Simulation summary

Q: What does LDA+SOC give for NaCl-type lutetium monobismuthide?
A: The computed VBM–CBM gap is 0.00 eV.
Experimentally, LuBi (Fm-3m) has a band gap of 0 eV (metallic, no gap).

Q: What does PBEsol+DMFT give for NiPt (Amm2)?
A: The computed VBM–CBM gap is 0.00 eV.
Measurements on Pt0.5Ni0.5 (alloy, disordered fcc, Fm-3m) find a band gap of 0 eV (a metal, no gap).

Task: estimate the WC result for Pd6NiBi (P4/mmm) (uniaxial strain ∥ [001]: +2%).
Answer: computed VBM–CBM gap 0.00 eV

Task: estimate the HSE06 result for double perovskite strontium aluminum niobate.
Answer: computed VBM–CBM gap 4.61 eV

Task: estimate the HSE06 result for LaBi2O4I (P4/mmm).
Answer: computed VBM–CBM gap 2.03 eV

Q: What does HSE06 give for plumbic oxide (PbO2) (I4/m)?
A: The computed VBM–CBM gap is 1.36 eV.
Experiment gives PbO2 (β, P42/mnm) an optical gap of 1.7 eV.

Q: What does LDA give for YRu3AlSn (P63/mmc) (under biaxial strain of +3.6% in the (0001) plane)?
A: The computed VBM–CBM gap is 0.00 eV.

Task: estimate the HSE06 result for PdSBr (C2/m).
Answer: computed VBM–CBM gap 1.42 eV